Calculations on orthorhombic HgS (mercuric sulfide) in Pmmn with PET-OMat-S (machine-learned potential) yield a mean atomic volume of 29.7 Å3/atom. In experiments on HgS (F-43m), the volume is 25.05 Å³/atom (diffraction).
With r2SCAN+SOC, we obtain for tetragonal Nb$_4$N$_3$ a mean atomic volume of 11.9 Å3/atom.
With HISS+SOC, we obtain for tetragonal CaRh$_2$GaSi (calcium rhodium gallium silicide) in I4mm a mean atomic volume of 17.2 Å3/atom.
Calculations on hexagonal Au-Pd-In compound Au$_3$Pd$_2$In in P$\bar{6}$m2 with AM05 yield a mean atomic volume of 16.8 Å3/atom.